DFT results

Q: What does r2SCAN+rVV10 give for Sr2PBr (R-3m)?
A: The κL along a at 300 K (BTE, r2SCAN) is 2.88 W/(m K), the b-axis lattice thermal conductivity at 300 K from the Boltzmann transport equation with r2SCAN is 2.88 W/(m K), the lattice thermal conductivity κL in the c direction at 300 K from the phonon BTE with the r2SCAN functional is 1.78 W/(m K), the mean free path above which phonons carry half of the heat at 300 K (Boltzmann transport, r²SCAN) is 13.1 nm, the average lattice thermal conductivity κL at 300 K without isotope scattering (Boltzmann transport equation, r2SCAN) is 2.53 W/(m K) and the relative weight of four-phonon processes in the scattering of heat-conducting phonons at 300 K (r2SCAN Boltzmann transport) is 22.4 %.

Q: What does DFT-r2SCAN give for wurtzite ZnO (P63mc)?
A: The κL along a at 300 K (BTE, r2SCAN) is 46.45 W/(m K), the b-axis lattice thermal conductivity at 300 K from the Boltzmann transport equation with r2SCAN is 46.45 W/(m K), the lattice thermal conductivity κL in the c direction at 300 K from the phonon BTE with the r2SCAN functional is 52.90 W/(m K), the mean free path above which phonons carry half of the heat at 300 K (Boltzmann transport, r²SCAN) is 120.0 nm, the average lattice thermal conductivity κL at 300 K without isotope scattering (Boltzmann transport equation, r2SCAN) is 53.85 W/(m K) and the relative weight of four-phonon processes in the scattering of heat-conducting phonons at 300 K (r2SCAN Boltzmann transport) is 14.5 %.
In the lab, ZnO (P63mc) shows a thermal conductivity of 60 W/(m K) (wurtzite, in the basal plane) and a thermal conductivity of 54 W/(m K) (single crystal, along c, 300 K).

Q: What does r2SCAN+rVV10 give for Cu2MgSiSe4 (Pmn21)?
A: The κL along a at 300 K (BTE, r2SCAN) is 3.75 W/(m K), the b-axis lattice thermal conductivity at 300 K from the Boltzmann transport equation with r2SCAN is 2.99 W/(m K), the lattice thermal conductivity κL in the c direction at 300 K from the phonon BTE with the r2SCAN functional is 3.68 W/(m K), the mean free path above which phonons carry half of the heat at 300 K (Boltzmann transport, r²SCAN) is 115.8 nm, the average lattice thermal conductivity κL at 300 K without isotope scattering (Boltzmann transport equation, r2SCAN) is 3.52 W/(m K) and the relative weight of four-phonon processes in the scattering of heat-conducting phonons at 300 K (r2SCAN Boltzmann transport) is 13.6 %.

Q: What does r2SCAN+rVV10 give for Bi2Te2Se (R-3m)?
A: The κL along a at 300 K (BTE, r2SCAN) is 2.45 W/(m K), the b-axis lattice thermal conductivity at 300 K from the Boltzmann transport equation with r2SCAN is 2.45 W/(m K), the lattice thermal conductivity κL in the c direction at 300 K from the phonon BTE with the r2SCAN functional is 0.74 W/(m K), the mean free path above which phonons carry half of the heat at 300 K (Boltzmann transport, r²SCAN) is 35.6 nm, the average lattice thermal conductivity κL at 300 K without isotope scattering (Boltzmann transport equation, r2SCAN) is 1.89 W/(m K) and the relative weight of four-phonon processes in the scattering of heat-conducting phonons at 300 K (r2SCAN Boltzmann transport) is 7.5 %.
In the lab, it shows a thermal conductivity of 1.26 W/(m K) (in the basal plane, 300 K, less the electrons' part, lattice part) and a thermal conductivity of 1.56 W/(m K) (total, zero Seebeck coefficient).

Q: What does DFT-r2SCAN give for La3YO6 (R-3)?
A: The κL along a at 300 K (BTE, r2SCAN) is 7.62 W/(m K), the b-axis lattice thermal conductivity at 300 K from the Boltzmann transport equation with r2SCAN is 7.62 W/(m K), the lattice thermal conductivity κL in the c direction at 300 K from the phonon BTE with the r2SCAN functional is 6.59 W/(m K), the mean free path above which phonons carry half of the heat at 300 K (Boltzmann transport, r²SCAN) is 92.8 nm, the average lattice thermal conductivity κL at 300 K without isotope scattering (Boltzmann transport equation, r2SCAN) is 7.28 W/(m K) and the relative weight of four-phonon processes in the scattering of heat-conducting phonons at 300 K (r2SCAN Boltzmann transport) is 3.0 %.

Q: What does DFT-r2SCAN give for chalcopyrite CuAlS2?
A: The κL along a at 300 K (BTE, r2SCAN) is 7.13 W/(m K), the b-axis lattice thermal conductivity at 300 K from the Boltzmann transport equation with r2SCAN is 7.13 W/(m K), the lattice thermal conductivity κL in the c direction at 300 K from the phonon BTE with the r2SCAN functional is 6.90 W/(m K), the mean free path above which phonons carry half of the heat at 300 K (Boltzmann transport, r²SCAN) is 318.9 nm, the average lattice thermal conductivity κL at 300 K without isotope scattering (Boltzmann transport equation, r2SCAN) is 7.08 W/(m K) and the relative weight of four-phonon processes in the scattering of heat-conducting phonons at 300 K (r2SCAN Boltzmann transport) is 14.0 %.

Task: estimate the DFT-r2SCAN result for Cu2CdGeTe2S2 (C2).
Answer: κL along a at 300 K (BTE, r2SCAN) 3.75 W/(m K), b-axis lattice thermal conductivity at 300 K from the Boltzmann transport equation with r2SCAN 3.87 W/(m K), lattice thermal conductivity κL in the c direction at 300 K from the phonon BTE with the r2SCAN functional 3.84 W/(m K), mean free path above which phonons carry half of the heat at 300 K (Boltzmann transport, r²SCAN) 122.7 nm, average lattice thermal conductivity κL at 300 K without isotope scattering (Boltzmann transport equation, r2SCAN) 3.79 W/(m K) and relative weight of four-phonon processes in the scattering of heat-conducting phonons at 300 K (r2SCAN Boltzmann transport) 13.0 %

Task: estimate the DFT-r2SCAN result for Al2SiS (I-42d).
Answer: κL along a at 300 K (BTE, r2SCAN) 24.13 W/(m K), b-axis lattice thermal conductivity at 300 K from the Boltzmann transport equation with r2SCAN 24.13 W/(m K), lattice thermal conductivity κL in the c direction at 300 K from the phonon BTE with the r2SCAN functional 23.68 W/(m K), mean free path above which phonons carry half of the heat at 300 K (Boltzmann transport, r²SCAN) 110.3 nm, average lattice thermal conductivity κL at 300 K without isotope scattering (Boltzmann transport equation, r2SCAN) 24.15 W/(m K) and relative weight of four-phonon processes in the scattering of heat-conducting phonons at 300 K (r2SCAN Boltzmann transport) 7.8 %

Q: What does r2SCAN+rVV10 give for K4CdAs2 (R-3m)?
A: The κL along a at 300 K (BTE, r2SCAN) is 1.30 W/(m K), the b-axis lattice thermal conductivity at 300 K from the Boltzmann transport equation with r2SCAN is 1.30 W/(m K), the lattice thermal conductivity κL in the c direction at 300 K from the phonon BTE with the r2SCAN functional is 1.12 W/(m K), the mean free path above which phonons carry half of the heat at 300 K (Boltzmann transport, r²SCAN) is 18.7 nm, the average lattice thermal conductivity κL at 300 K without isotope scattering (Boltzmann transport equation, r2SCAN) is 1.25 W/(m K) and the relative weight of four-phonon processes in the scattering of heat-conducting phonons at 300 K (r2SCAN Boltzmann transport) is 9.8 %.

Q: What does DFT-r2SCAN give for ZrSn2O6 (P-31m)?
A: The κL along a at 300 K (BTE, r2SCAN) is 17.68 W/(m K), the b-axis lattice thermal conductivity at 300 K from the Boltzmann transport equation with r2SCAN is 17.68 W/(m K), the lattice thermal conductivity κL in the c direction at 300 K from the phonon BTE with the r2SCAN functional is 15.59 W/(m K), the mean free path above which phonons carry half of the heat at 300 K (Boltzmann transport, r²SCAN) is 76.2 nm, the average lattice thermal conductivity κL at 300 K without isotope scattering (Boltzmann transport equation, r2SCAN) is 17.45 W/(m K) and the relative weight of four-phonon processes in the scattering of heat-conducting phonons at 300 K (r2SCAN Boltzmann transport) is 2.4 %.

Q: What does DFT-r2SCAN give for CdZn2S3 (Cc)?
A: The κL along a at 300 K (BTE, r2SCAN) is 11.09 W/(m K), the b-axis lattice thermal conductivity at 300 K from the Boltzmann transport equation with r2SCAN is 9.83 W/(m K), the lattice thermal conductivity κL in the c direction at 300 K from the phonon BTE with the r2SCAN functional is 10.74 W/(m K), the mean free path above which phonons carry half of the heat at 300 K (Boltzmann transport, r²SCAN) is 228.4 nm, the average lattice thermal conductivity κL at 300 K without isotope scattering (Boltzmann transport equation, r2SCAN) is 10.85 W/(m K) and the Γ_4ph/Γ_total of heat-carrying phonons (r2SCAN, 300 K) is 17.4 %.

Task: estimate the r2SCAN+rVV10 result for kesterite-type Cu2ZnGeS4.
Answer: κL along a at 300 K (BTE, r2SCAN) 9.24 W/(m K), b-axis lattice thermal conductivity at 300 K from the Boltzmann transport equation with r2SCAN 9.24 W/(m K), lattice thermal conductivity κL in the c direction at 300 K from the phonon BTE with the r2SCAN functional 9.13 W/(m K), mean free path above which phonons carry half of the heat at 300 K (Boltzmann transport, r²SCAN) 152.2 nm, average lattice thermal conductivity κL at 300 K without isotope scattering (Boltzmann transport equation, r2SCAN) 9.31 W/(m K) and relative weight of four-phonon processes in the scattering of heat-conducting phonons at 300 K (r2SCAN Boltzmann transport) 14.4 %

Q: What does DFT-r2SCAN give for Cu2ZrTe2Se (C2/m)?
A: The κL along a at 300 K (BTE, r2SCAN) is 1.97 W/(m K), the b-axis lattice thermal conductivity at 300 K from the Boltzmann transport equation with r2SCAN is 3.64 W/(m K), the lattice thermal conductivity κL in the c direction at 300 K from the phonon BTE with the r2SCAN functional is 1.56 W/(m K), the mean free path above which phonons carry half of the heat at 300 K (Boltzmann transport, r²SCAN) is 53.9 nm, the average lattice thermal conductivity κL at 300 K without isotope scattering (Boltzmann transport equation, r2SCAN) is 2.43 W/(m K) and the relative weight of four-phonon processes in the scattering of heat-conducting phonons at 300 K (r2SCAN Boltzmann transport) is 7.8 %.

Task: estimate the r2SCAN+rVV10 result for Ga2GeSe (I-42d).
Answer: κL along a at 300 K (BTE, r2SCAN) 10.77 W/(m K), b-axis lattice thermal conductivity at 300 K from the Boltzmann transport equation with r2SCAN 10.77 W/(m K), lattice thermal conductivity κL in the c direction at 300 K from the phonon BTE with the r2SCAN functional 10.20 W/(m K), mean free path above which phonons carry half of the heat at 300 K (Boltzmann transport, r²SCAN) 92.1 nm, average lattice thermal conductivity κL at 300 K without isotope scattering (Boltzmann transport equation, r2SCAN) 10.85 W/(m K) and relative weight of four-phonon processes in the scattering of heat-conducting phonons at 300 K (r2SCAN Boltzmann transport) 10.7 %

Task: estimate the DFT-r2SCAN result for Ga2SiS (I-42d).
Answer: κL along a at 300 K (BTE, r2SCAN) 12.91 W/(m K), b-axis lattice thermal conductivity at 300 K from the Boltzmann transport equation with r2SCAN 12.91 W/(m K), lattice thermal conductivity κL in the c direction at 300 K from the phonon BTE with the r2SCAN functional 13.53 W/(m K), mean free path above which phonons carry half of the heat at 300 K (Boltzmann transport, r²SCAN) 180.7 nm, average lattice thermal conductivity κL at 300 K without isotope scattering (Boltzmann transport equation, r2SCAN) 13.30 W/(m K) and relative weight of four-phonon processes in the scattering of heat-conducting phonons at 300 K (r2SCAN Boltzmann transport) 8.8 %

Task: estimate the DFT-r2SCAN result for wurtzite-derived Zn2PN3.
Answer: κL along a at 300 K (BTE, r2SCAN) 29.54 W/(m K), b-axis lattice thermal conductivity at 300 K from the Boltzmann transport equation with r2SCAN 26.75 W/(m K), lattice thermal conductivity κL in the c direction at 300 K from the phonon BTE with the r2SCAN functional 33.59 W/(m K), mean free path above which phonons carry half of the heat at 300 K (Boltzmann transport, r²SCAN) 327.9 nm, average lattice thermal conductivity κL at 300 K without isotope scattering (Boltzmann transport equation, r2SCAN) 31.36 W/(m K) and relative weight of four-phonon processes in the scattering of heat-conducting phonons at 300 K (r2SCAN Boltzmann transport) 5.5 %